| Compound | Space group | System | experimental value | Functional | Remark | Result |
|---|---|---|---|---|---|---|
| tetragonal MnFeNi₆ | P4/mmm | - | - | MACE-MPA-0 (machine-learned potential) | - | Hill shear modulus 99.39 GPa; modulus of elasticity (Hill average) 255.3 GPa; elastic modulus C11 289.1 GPa; elastic modulus C12 151.0 GPa; elastic modulus C13 153.3 GPa; elastic modulus C33 282.5 GPa |
| orthorhombic Ga₇N₂P₃As₂ | Imm2 | - | - | PET-OMat-S (machine-learned potential) | - | Debye temperature from elastic constants 409.9 K |
| tetragonal Hf₂VRh | P4/mmm | - | - | DFT-PBE | - | theoretical bandgap energy 0.00 eV |
| orthorhombic NbMnB₄ | Pmmm | +3% uniaxial strain parallel to [010] | - | DFT-PBEsol | - | net magnetization 0.00 μB/atom |
| TiAgCoAl | P4mm | - | - | MACE-MPA-0 (machine-learned potential) | - | bulk modulus B_0 124 GPa |
| rhombohedral NbMoCo₁₀ | R-3 | - | - | SevenNet-0 (machine-learned potential) | - | elastic modulus C44 51.06 GPa; polycrystalline Poisson's ratio ν (Hill average) 0.373; polycrystalline longitudinal sound velocity 5.368 km s⁻¹; aggregate shear-wave velocity V_S 2.412 km s⁻¹; Debye temperature from elastic constants 357.0 K |
| cubic LiZnP | F-43m | +1.5% uniaxial strain parallel to [110] | unstrained LiZnP (F-43m): volume 16.08 Å³/atom (diffraction) | DFT-PBEsol | - | mean atomic volume 15.4 Å³ per atom |
| cubic Li₂AuGa | F-43m | - | a = 6.188 Å | DFT-PBEsol | - | D_calc 7.922 g cm⁻³; nearest-neighbor distance averaged over all atoms 2.673 Å; lattice parameter a 6.173 Å; avg. NN distance at the Au site (8 neighbors) 2.673 Å |
| rhombohedral ordered In₀.₅Ga₀.₅P₀.₅Sb₀.₅ | R3m | -2.4% [0001] uniaxial strain, lateral dimensions fixed | - | DFT-PBE | - | nearest-neighbor distance averaged over all atoms 2.568 Å; distance from gallium to the closest atom in its first coordination shell 2.546 Å; distance from Ga to its farthest first-shell neighbor 2.650 Å |
| tetragonal ordered Rb₀.₅Cs₀.₅MgF₃ | P4/mmm | - | - | DFT-PBEsol | - | E_form -3.26 eV atom⁻¹ |
| hexagonal TaN | P6₃mc | at p = 8 GPa | - | DFT-PBE | - | electronic density of states near the Fermi level (within about 0.2 eV) 0.203 states/eV per atom |
| rhombohedral CuInCr₂Se₆ | R3 | - | - | DFT-HSE06 | - | theoretical bandgap energy 0.00 eV |
| Ga2Al2N3As | P3m1 | +2% uniaxial strain along [11-20], other dimensions held | - | r2SCAN+rVV10 | - | electronic density of states near the Fermi level (within about 0.2 eV) 0.123 states/eV per atom |
| AuSbTe2 | P3m1 | - | - | DFT (LDA) | - | electronic density of states near the Fermi level (within about 0.2 eV) 0.355 states/eV per atom |
| Sr2PtSeO6 | I4/m | - | - | RPBE | - | theoretical E_g^dir 0.198 eV |
| trigonal MnFe₂ | P-3m1 | -1.5% biaxial strain parallel to (0001) | - | MEAM (force field) | - | E_strain 4.859 meV atom⁻¹; average in-plane stress (tensile positive) -4.521 GPa |
| tetragonal NiO | P4₂/mmc | - | - | PET-OMAD-S (machine-learned potential) | - | lowest zone-centre optic mode frequency (negative when imaginary) 224.2 1/cm |
| Nb4C3Si | P63/mmc | +3.6% shear strain between [0001] and [1-100] | - | WC | - | electronic density of states near the Fermi level (within about 0.4 eV) 0.434 states/eV per atom |
| TiSi2O6 | C2 | - | - | SevenNet-0 (machine-learned potential) | - | mean atomic volume 15.9 Å³ per atom |
| Ti2NbMoN4 | P3m1 | -0.5% uniaxial strain along [1-100] | - | PW91 | - | electronic density of states near the Fermi level (within about 0.2 eV) 0.644 states/eV per atom |
| In2PAs | P-4m2 | +1.5% uniaxial strain along [001] | - | DFT-PBEsol | - | mean atomic volume 26.9 Å³ per atom |
| tetragonal Ag₂Li₃F₅ | I4/mmm | - | - | DFT-PBE | doubtful | electronic density of states near the Fermi level (within about 0.2 eV) 0.209 states/eV per atom |
| simple cubic Ge | Pm-3m | - | Ge (Fd-3m): shear modulus 55 GPa (polycrystal, 298 K), Young's modulus 130 GPa, Poisson's ratio 0.28 | PET-MAD-S 1.6 (machine-learned potential) | - | Hill shear modulus 37.67 GPa; modulus of elasticity (Hill average) 96.12 GPa; elastic modulus C11 164.0 GPa; elastic modulus C12 25.19 GPa; elastic modulus C44 24.39 GPa; polycrystalline Poisson's ratio ν (Hill average) 0.276 |
| SbBP2 | P3m1 | - | - | DFT (LDA) | - | electronic density of states near the Fermi level (within about 0.4 eV) 0.221 states/eV per atom |